With r2SCAN, we obtain for rhombohedral Zr4C2Bi (R-3m, #166) a net spin moment of 0.07 Bohr magnetons per atom.
With r²SCAN+U+rVV10, we obtain for triclinic KBa2MnCl8 (P-1, #2) a Mn magnetic moment of 3.78 μB.
With r²SCAN+rVV10, we obtain for monoclinic C5H5BrN2 (P2_1/c, #14) a cell volume per atom of 10.8 Å3/atom. Measurements on C5H5BrN2 (P21/c) find a volume of 11.37 Å³/atom (173 K, diffraction).
With r2SCAN, we obtain for orthorhombic Ta3Ag (Cmmm, #65) an interband contribution to ε_2 at 3 eV of 12 and an interband contribution to ε_2 at 5 eV of 12.